Calculated properties

CoIrHfSc (space group F-43m) | GGA-PBEsol | E_form: -0.70 eV/atom
SnAu2SrS4 (space group I222) | vdW-DF2 (remark: doubtful: it includes the strain energy of another functional's geometry) | E_form: -0.81 eV/atom
In5GaAs2Sb4 (space group Cm) | AM05 (remark: doubtful: it includes the strain energy of another functional's geometry) | E_form: -0.13 eV/atom
MnBiSe3 (space group P21/m) | HSE (remark: doubtful: it includes the strain energy of another functional's geometry) | E_form: -0.37 eV/atom
InAgMg2Ba (space group I4mm) | r2SCAN+D3(BJ) | E_form: -0.27 eV/atom
Ta2NbW3Mo6 (space group Immm) | HSE (remark: doubtful: it includes the strain energy of another functional's geometry) | E_form: -0.14 eV/atom
ScSbO4 (space group P21/c) | GGA-PBEsol | E_form: -2.44 eV/atom
Al3CoSc2 (space group P63/mmc) | DFT-LDA (remark: doubtful: it includes the strain energy of another functional's geometry) | E_form: -0.57 eV/atom
AlSiTe (space group R-3m) | rVV10 | E_form: -0.24 eV/atom
CuSbS2 (space group C2/c) | GGA-PBEsol | E_form: -0.16 eV/atom; vs expt.: CuSbS2 (Pnma): formation enthalpy = -126.9 kJ/mol, or -0.3288 eV/atom (powder, 298 K, EMF with a Cu+ solid electrolyte)
ordered In4GeSb2Se0.5S0.5 (space group Amm2) | GGA-PBEsol | E_form: -0.11 eV/atom
Pd6Ge2As (space group P-62m) | GGA-PBEsol | E_form: -0.52 eV/atom